Formula & Symmetry & Case & expt. & Method & Average volume per atom [Å³ per atom] \\
\hline
CdHgSTe & P3m1, trigonal & +1% uniaxial strain along [0001] & - & SevenNet-0+D3(BJ) (machine-learned potential) & 30.3 \\
SnTiO2S & Pmm2, orthorhombic & at 5 GPa & - & PBEsol & 14.4 \\
NbMoSe4 & P-6m2, hexagonal & - & - & PBE+D3(BJ) & 20.4 \\
V6PN2 & P-31m, trigonal & P-31m order with 67% unlike pairs & - & PET-OMat-S (machine-learned potential) & 12.0 \\
CaMgSn2 & P4/mmm & - & - & PBE & 25.9 \\
HfZrCrN3 & I4mm, tetragonal & - & - & SevenNet-0 (machine-learned potential) & 11.2 \\
InGaAs2 & P3m1, trigonal & - & - & CHGNet 0.3.0 (machine-learned potential) & 26.6 \\
wurtzite zinc sulfide & P63mc, hexagonal & - & volume = 19.81 Å³/atom (diffraction) & r²SCAN & 19.5 \\